At the HSE06 level, Pt$_3$Zr(SO$_4$)$_4$ (P1, No. 1) shows a computed band gap of 2.05 eV. According to r²SCAN+rVV10, a TaRhSi(013) slab (Pnma, No. 62) has a work function of 4.53 eV. At the r2SCAN level, Cu$_{\mathrm{i}}$ in In$_3$AlN$_4$ (Cm, No. 8) (remark: may include the filling of a band, with the framework broken) shows a binding energy of one added Cu atom of -2.75 eV. At the r2SCAN level, the (123) surface of kesterite Cu2ZnSnSe4 (I-4) shows a surface energy of 0.47 J/m2. At the r²SCAN+rVV10 level, a Sc$_2$MoO$_6$(001) slab (P4$_2$/mnm, No. 136) (against: CdTe) shows a semilocal ionisation energy of 4.64 eV and a semilocal electron affinity of 2.50 eV. As measured, ZnSiAs2 (I-42d) has a band gap of 1.74 eV (experimental pseudodirect gap quoted from Landolt-Börnstein). According to DD-r²SCANH with spin-orbit coupling, chalcopyrite zinc silicon arsenide has a computed band gap of 1.75 eV. According to r2SCAN, NaCaAlF$_6$ (P$\bar{3}$1c, No. 163) has a density of 2.98 g/cm³, an energy above competing phases of 14 meV/atom and a cohesive energy of 5.15 eV/atom. According to a hybrid's calculation of manganese's light (HSE06 ΔSCF on r²SCAN+U's structure, scaled to measurement), Mg$_2$CdZn$_2$S$_5$ (I$\bar{4}$m2, No. 119) has an energy of Mn²⁺'s emission of 2.157 eV. At the r2SCAN level, ZrTi$_2$N (P6$_3$/mmc, No. 194) shows a volume of 15.0 Å³/atom. When La2MgIrO6 (P21/c) is measured, the ordered moment is 0.6 μB (for Ir, new refinement of earlier neutron powder data). At the r2SCAN level, La$_2$MgIrO$_6$ (P2$_1$/c, No. 14) (remark: the magnetic order is undecided) shows a largest atomic moment of 0.47 μB, a magnetisation of 0.09 T and a lead of parallel spins over the best other order of 2 meV per magnetic atom. At the r2SCAN level, a Co$_8$N(111) slab (Fm$\bar{3}$m, No. 225) shows an adsorption energy of H by r2SCAN of -0.90 eV, an adsorption energy of S by r2SCAN of -2.062 eV and an adsorption energy of H less that of S by r2SCAN of 1.16 eV. At the r2SCAN level, AgPdF$_4$ (C2/m, No. 12) shows a net magnetic moment of 0.00 μB/atom. Experiment gives YB12 (Fm-3m) a work function of 4.6 eV. According to r2SCAN, an yttrium dodecaboride(110) slab (Fm$\bar{3}$m, No. 225) has a work function of 3.58 eV. At the r²SCAN+rVV10 level, Sc6CoCu5 (Immm) shows an elongation of the equilibrium shape of 1, a flatness of the equilibrium shape of 1.017, a mean surface energy of the equilibrium shape of 1.65 J/m², a formation energy of a 5 nm particle of -0.044 eV per atom and a sphericity of the equilibrium shape of 0.95. At the r²SCAN+rVV10 level, the (021) surface of Ba2Zr3S8 (C2/m) shows a surface energy of 0.59 J/m2. According to r2SCAN, neutral v$_{\mathrm{C}}$ in V$_2$CuC (P6$_3$/mmc, No. 194) has a change of the net moment by a vacancy of 0.00 μB. According to HSE06, Ga4Al2O9 (C2/m) has a net magnetic moment of 0.00 μB/atom. According to r²SCAN, harmonic, strontium aluminosilicate (P$\bar{3}$c1, No. 165) has a lowest optical phonon at Γ (negative if imaginary) by r2SCAN of 69 cm⁻¹, a highest phonon at Γ without the LO shift by r2SCAN of 1270 cm⁻¹, a lowest phonon among the waves that double the cell (negative if imaginary) by r2SCAN of 36 cm⁻¹, a most imaginary phonon (negative, or 0 if there is none) by r2SCAN of 0 cm⁻¹, a top of the phonon spectrum by r2SCAN of 1270 cm⁻¹ and a mean phonon frequency by r2SCAN of 493 cm⁻¹. According to r2SCAN, a Ba$_3$Pb$_2$MgO$_8$(012) slab (Pm, No. 6) has a surface energy of 0.67 J/m2. At the r²SCAN+rVV10 level, a Ni$_7$PtSi$_8$(01$\bar{1}$) slab (P$\bar{1}$, No. 2) (treated as non-magnetic) shows a surface energy of 2.14 J/m2. According to r²SCAN+rVV10, Ge2AsTe4 (C2/m) has a volume of 28.0 Å³/atom. According to r2SCAN, ScInS$_2$ (P6$_3$/mmc, No. 194) has a density of 4.13 g/cm³, an energy above competing phases of 42 meV/atom and a cohesive energy of 4.58 eV/atom. At the r²SCAN+rVV10 level, Na6ZnZr3Si2O8(PO4)4 (P1) shows a net magnetic moment of 0.00 μB/atom. At the r2SCAN level, neutral V$_{\mathrm{O}}$ in BaGeSi$_3$O$_9$ (P$\bar{6}$c2, No. 188) shows a change of the net moment by a vacancy of 0.00 μB.